Simulation summary

Sr2InSbO6 (C2/m), F-on-O substitution (3-fold site), 1 out of 18 by HSE06 → calculated largest gap near E_F 2.804 eV, calculated energy gap between occupied and unoccupied states 0.000 eV; vs experimental value: Sr2InSbO6 (P21/c): optical gap 4.0 eV (roughly, leaving aside a weak absorption at lower energies, at room temperature, by diffuse reflectance, on a powder)
MgZn2Se2Te (P3m1), neutral vacancy on the Te sublattice (next to 3 Mg and 1 Zn), 48-atom simulation cell by PBEsol → calculated largest gap near E_F 0.563 eV, calculated energy gap between occupied and unoccupied states 0.563 eV